- intermetallic MnCoPd2Pt8 in I4mm, tetragonal: HSE06 hybrid DFT theoretical electronic band gap 0.00 eV
- tungsten titanium sulfide (WTiS4) in P-6m2, hexagonal: GFN1-xTB (tight binding) (remark: doubtful: it relaxed to a cell whose proportions differ from the given one's by over 8%) theoretical electronic band gap 0.00 eV
- CuAg2NbS3Te in Cm, monoclinic, Cm-type order, 67% pairs of dissimilar atoms: HSE06 hybrid DFT theoretical electronic band gap 2.24 eV
- La4GeSi3 in Pmm2, orthorhombic: HISS theoretical electronic band gap 0.00 eV
- Sr4In2Zn6Sn3Ge5 in Fmm2, +0.75% biaxial strain in the (001) plane: r2SCAN+rVV10 theoretical electronic band gap 0.00 eV
- In3PAs2 in Pm, monoclinic, Pm-type order, 44% pairs of dissimilar atoms: QSGW (remark: doubtful: the k-mesh, or the interpolation on it, may be too coarse) theoretical electronic band gap 0.73 eV [lab value: In3PAs2 (alloy, F-43m): band gap 0.7 eV (0 K, transmission edge and photoluminescence)]
- C22H14N2O2S in C2/c, monoclinic, ε_biax = +1.6% in the (100) plane, all other strains zero: HSE06+D3(BJ) theoretical electronic band gap 2.47 eV
- C2H8CoN2O4Te2 in P21/c, monoclinic, P = 8 GPa: HSE06 hybrid DFT theoretical electronic band gap 1.86 eV
- Ga5Al3Se5S3 in P3m1, trigonal, P = 6 GPa: r2SCAN+D3(BJ) theoretical electronic band gap 0.82 eV
- CaCdPH in P63mc, +2% biaxial strain in the (0001) plane, other dimensions held: HSE06 hybrid DFT theoretical electronic band gap 1.97 eV
- copper manganese selenide (CuMn2Se4) in C2/m, monoclinic: HISS theoretical electronic band gap 0.00 eV
- MgCd4SeTe4 in R3m: HSE06 hybrid DFT theoretical electronic band gap 1.36 eV
- Ba3SiF2 in Immm, orthorhombic: HSE06 hybrid DFT theoretical electronic band gap 0.00 eV
- alpha-O in C2/m, at 4.5 GPa: PBEsol+SOC theoretical electronic band gap 0.51 eV
- intermetallic Hf2Pt2GaBi in Pmn21, orthorhombic: WC theoretical electronic band gap 0.80 eV
- magnesium zinc mercury telluride (Mg2ZnHgTe4) in Amm2, orthorhombic: revM11 theoretical electronic band gap 5.56 eV